First-principles data

At the LDA level, NiAs-type MoN (-4.5% [0001] uniaxial strain, lateral dimensions fixed) shows a DOS within ~0.2 eV of E$_F$ of 0.415 states/eV per atom, an average electron speed at the Fermi level of 7.468 10⁵ m/s, an E(ε) − E(0) of 58.06 meV/atom and an axial stress under uniaxial loading (tensile positive) of -43.75 GPa.

According to PBE+U, Sr$_2$FeCuO$_6$ [Fm$\bar{3}$m] has a DOS within ~0.2 eV of E$_F$ of 0.478 states/eV per atom, a spin polarisation near the Fermi level of -32.17 % and a maximum local spin moment of 3.190 μB.

According to PBE, eta-AuSn$_4$ [Ccce] (under biaxial strain of +0.8% in the (010) plane) has a DOS within ~0.2 eV of E$_F$ of 0.447 states/eV per atom and a mean in-plane normal stress in the tension-positive convention of 0.246 GPa.

At the PBEsol level, CeMg [Pm$\bar{3}$m] (+0.8% uniaxial deformation along [001]) (remark: doubtful) shows a DOS within ~0.2 eV of E$_F$ of 3.871 states/eV per atom.

According to PBE, TiSi [Cmmm] (-2.4% uniaxial deformation along [001]) has a DOS within ~0.2 eV of E$_F$ of 0.621 states/eV per atom, an average electron speed at the Fermi level of 4.303 10⁵ m/s, an E(ε) − E(0) of 4.365 meV/atom and an axial stress under uniaxial loading (tensile positive) of -3.870 GPa.

At the PBEsol level, GeSb$_2$Se$_2$Te$_2$ [R$\bar{3}$m] (at 4 GPa) shows a DOS within ~0.2 eV of E$_F$ of 0.436 states/eV per atom.

At the optB88-vdW level, YNbSe4 [P-6m2] (on the lattice of ScNbSe4) shows a DOS within ~0.2 eV of E$_F$ of 1.111 states/eV per atom.

According to PBEsol, Y2PtSnO6 [R-3] has a DOS within ~0.2 eV of E$_F$ of 0.548 states/eV per atom.

According to PBEsol, Zr$_5$CN$_4$ [I4/m] has a DOS within ~0.2 eV of E$_F$ of 0.293 states/eV per atom.

According to PBE, L12 Fe3Ga [Pm-3m] (+0.75% biaxial strain in the (001) plane) has a DOS within ~0.2 eV of E$_F$ of 0.491 states/eV per atom, an average electron speed at the Fermi level of 2.719 10⁵ m/s, a spin polarisation near the Fermi level of -17.00 % and a maximum local spin moment of 2.372 μB. In the lab, unstrained Fe3Ga (Fm-3m) shows an ordered moment of 1.7 μB (for Fe).

According to LDA, AgGaSeTe [R3m] (on the lattice of InGaSeTe) has a DOS within ~0.2 eV of E$_F$ of 0.806 states/eV per atom and an average electron speed at the Fermi level of 3.695 10⁵ m/s.

According to PBEsol, HfZrNi$_6$ [P$\bar{6}$m2] (under biaxial strain of -1% in the (10$\bar{1}$0) plane) has a DOS within ~0.2 eV of E$_F$ of 0.251 states/eV per atom, an E(ε) − E(0) of 2.904 meV/atom and a mean in-plane normal stress in the tension-positive convention of -3.638 GPa.

According to r2SCAN, ZrTiSi$_4$ [Amm2] (under biaxial strain of -1.2% in the (001) plane) has a DOS within ~0.2 eV of E$_F$ of 0.199 states/eV per atom.

At the PBE level, Mn$_6$SnGeC$_2$ [P4/mmm] shows a DOS within ~0.2 eV of E$_F$ of 0.702 states/eV per atom, a spin polarisation near the Fermi level of -38.56 % and a maximum local spin moment of 1.071 μB.

According to PBE, La$_2$Au$_2$MgSn [P3m1] (constrained to the Y$_2$Au$_2$MgSn lattice) has a DOS within ~0.2 eV of E$_F$ of 0.978 states/eV per atom.

According to PBE+D3, Na2PbSiO4 [Pmmm] has a DOS within ~0.2 eV of E$_F$ of 0.197 states/eV per atom.

According to PBEsol, Pt$_2$Ni$_2$GeSi$_3$ [Pm] has a DOS within ~0.2 eV of E$_F$ of 0.242 states/eV per atom.

At the SCAN level, ZrMoN$_2$ [R$\bar{3}$m] shows a DOS within ~0.2 eV of E$_F$ of 0.492 states/eV per atom and an average electron speed at the Fermi level of 5.020 10⁵ m/s.

At the PBE level, Ca$_2$Sn$_2$Se$_3$Te$_3$ [Cm] shows a DOS within ~0.2 eV of E$_F$ of 0.108 states/eV per atom.

According to r2SCAN, PdNiGeSi [Pmn2$_1$] (under biaxial strain of -0.5% in the (100) plane) has a DOS within ~0.2 eV of E$_F$ of 0.304 states/eV per atom, an E(ε) − E(0) of 0.197 meV/atom and a mean in-plane normal stress in the tension-positive convention of -0.147 GPa.

According to PBE, BaNi$_2$GeIn [I4mm] has a DOS within ~0.2 eV of E$_F$ of 0.569 states/eV per atom.

According to vdW-DF-cx, Pd$_4$SiGe$_3$ [Pm] (at 5 GPa) has a DOS within ~0.2 eV of E$_F$ of 0.246 states/eV per atom.

According to PBEsol, Co$_2$NiGe$_6$ [P$\bar{3}$m1] (at 12 GPa) has a DOS within ~0.2 eV of E$_F$ of 0.250 states/eV per atom.

At the TPSS level, Hf2VN3 [P-3m1] (remark: doubtful) shows a DOS within ~0.2 eV of E$_F$ of 0.488 states/eV per atom.

According to WC, TaRuCoAl [P4mm] (under biaxial strain of -0.75% in the (001) plane) has a DOS within ~0.2 eV of E$_F$ of 0.610 states/eV per atom and an average electron speed at the Fermi level of 3.187 10⁵ m/s.

According to revPBE, NbRu$_2$Al [P4/mmm] (shear strain of +4.5% between the [110] and [001] directions) has a DOS within ~0.2 eV of E$_F$ of 0.327 states/eV per atom, an average electron speed at the Fermi level of 3.990 10⁵ m/s, an E(ε) − E(0) of 9.248 meV/atom and a shearing stress of 4.383 GPa.

According to LDA, Ge$_4$SnC$_3$ [P3m1] ((0001) in-plane biaxial strain of +1.5%, no out-of-plane cell relaxation) has a DOS within ~0.2 eV of E$_F$ of 0.148 states/eV per atom, an E(ε) − E(0) of 6.048 meV/atom and a mean in-plane normal stress in the tension-positive convention of 4.301 GPa.

According to r2SCAN, Hf$_3$Nb$_3$C$_4$ [P3m1] has a DOS within ~0.2 eV of E$_F$ of 0.427 states/eV per atom.

According to PBE, ZrTa$_2$TiSi$_4$ [Pmm2] has a DOS within ~0.2 eV of E$_F$ of 0.534 states/eV per atom.

At the PBEsol level, L12 TiAl$_3$ [Pm$\bar{3}$m] shows a DOS within ~0.2 eV of E$_F$ of 0.583 states/eV per atom, an average electron speed at the Fermi level of 5.115 10⁵ m/s, a polycrystalline shear modulus in the Voigt-Reuss-Hill approximation of 74.34 GPa, a modulus of elasticity (Hill average) of 182.8 GPa, an elastic stiffness constant C$_{11}$ of 196.7 GPa and an elastic stiffness constant C$_{12}$ of 70.78 GPa. Measurements on TiAl3 (tI8, I4/mmm) find a shear modulus of 93 GPa (polycrystal, average of single-crystal constants). Measurements on TiAl3 (I4/mmm) find a Young's modulus of 215 GPa.

According to LAK, Au$_3$AgIn [P3m1] (under biaxial strain of -1% in the (0001) plane) has a DOS within ~0.2 eV of E$_F$ of 0.298 states/eV per atom.

At the PBEsol level, PdNi [R$\bar{3}$m] (under biaxial strain of +0.75% in the (0001) plane) shows a DOS within ~0.2 eV of E$_F$ of 1.597 states/eV per atom, an average electron speed at the Fermi level of 2.904 10⁵ m/s, a spin polarisation near the Fermi level of -76.28 %, a maximum local spin moment of 0.786 μB, an E(ε) − E(0) of 1.528 meV/atom and a mean in-plane normal stress in the tension-positive convention of 2.733 GPa.